{"formula": "MgPt₄Ga (001) surface", "sg": "I4/mmm", "xc": "r2SCAN", "surface energy γ [J/m2]": 1.35}
{"formula": "Ba4Tb8Rh14Ir9", "sg": "P2/m", "xc": "r2SCAN", "compression modulus [GPa]": 125}
{"formula": "NaLa₁₀Ni₂Ru₈Si₈O", "sg": "Amm2", "xc": "r2SCAN", "volume [Å3/atom]": 22.2}
{"formula": "Pb2La2O7", "sg": "Fd-3m", "case": "(211) surface", "xc": "band alignment in G0W0 (on r²SCAN's bands)", "remark": "a learned potential puts a cut that couldn't be used 0.16 J/m² lower", "electron affinity χ of the lowest-energy surface from G_0W_0 [eV]": 4.00}
{"formula": "Pt₃AlSi₅", "sg": "Imm2", "xc": "r2SCAN", "mass density [g/cm3]": 8.68, "energy relative to competing phases [meV per atom]": -13, "crystal binding energy relative to isolated atoms [eV per atom]": 5.47, "N(E_F) [per eV per atom]": 0.14}
{"formula": "NbZn₂Ga", "sg": "P4/mmm", "xc": "revTPSS", "E_f [eV per atom]": -0.33}
{"formula": "La2BiInO7", "sg": "P4122", "xc": "r2SCAN", "mass density [g/cm3]": 7.27, "energy relative to competing phases [meV per atom]": -27, "crystal binding energy relative to isolated atoms [eV per atom]": 5.44}
{"formula": "VNiSi", "sg": "P-62m", "xc": "r2SCAN", "magnetization M [μB per atom]": 0.00}
{"formula": "Nb₅SbSe₃", "sg": "Cm", "xc": "r²SCAN+rVV10", "computed bandgap [eV]": 0.00}
{"formula": "Tb₂C₂Te", "sg": "C2/c", "xc": "r2SCAN", "compression modulus [GPa]": 80}
{"formula": "PbBi6O4(PO4)4", "sg": "P-1", "xc": "r2SCAN", "computed bandgap [eV]": 3.94}
{"formula": "Sb₃O₄F₇", "sg": "P2₁/m", "xc": "r²SCAN+rVV10", "E_f [eV per atom]": -2.05}
{"formula": "InGaAl₂N₄", "sg": "I4̄2m", "xc": "r2SCAN", "computed bandgap [eV]": 2.38}
{"formula": "PdTi4Te8", "sg": "P-3m1", "xc": "r2SCAN", "shear elastic modulus [GPa]": 25, "Young's modulus [GPa]": 64}
{"formula": "In2Se3", "sg": "I41/amd", "xc": "r²SCAN+rVV10", "volume [Å3/atom]": 27.1, "expt.": "In2Se3 (R-3m): volume 27.85 Å³/atom (diffraction)"}
{"formula": "Cu3PSe4", "sg": "Pmn21", "xc": "r2SCAN", "mass density [g/cm3]": 5.48, "energy relative to competing phases [meV per atom]": -18, "crystal binding energy relative to isolated atoms [eV per atom]": 3.36}